DFT results

Crystal & Space group & Functional & r2SCAN+SOC band gap [eV] & experiment \\
\hline
ordered Zr$_{0.5}$Ti$_{0.5}$O$_{2}$ & P2$_{1}$/c & r²SCAN + spin-orbit coupling & 2.55 & Zr0.5Ti0.5O2 (alloy, Pbcn): band gap 3.65 eV (diffuse reflectance at room temperature) \\
RbKZn2As2 & P-3m1 & r²SCAN + spin-orbit coupling & 0.76 & - \\
ordered BaGe$_{0.5}$Si$_{1.5}$O$_{5}$ & P2$_{1}$ & r²SCAN + spin-orbit coupling & 4.96 & - \\
KTl$_{2}$F$_{7}$ & Cmmm & r²SCAN + spin-orbit coupling & 2.72 & - \\
K$_{2}$TlTaTe$_{4}$ & I$\bar{4}$ & r²SCAN + spin-orbit coupling & 1.19 & - \\
Hf2RuPdBi2 & I-42d & r²SCAN + spin-orbit coupling & 0.37 & - \\
K$_{2}$ZnCl$_{2}$F$_{2}$ & I4/mmm & r²SCAN + spin-orbit coupling & 4.95 & - \\
Li4As2O7 & P-1 & r²SCAN + spin-orbit coupling & 4.73 & - \\
C7H4BrN & P21/c & r²SCAN + spin-orbit coupling & 3.73 & - \\
RbTlIBr & P4/mmm & r²SCAN + spin-orbit coupling & 2.43 & - \\
RbNaSeO$_{3}$ & P$\bar{3}$m1 & r²SCAN + spin-orbit coupling & 4.63 & - \\
CH$_{2}$ClHgN$_{5}$ & P2$_{1}$/c & r²SCAN + spin-orbit coupling & 3.00 & - \\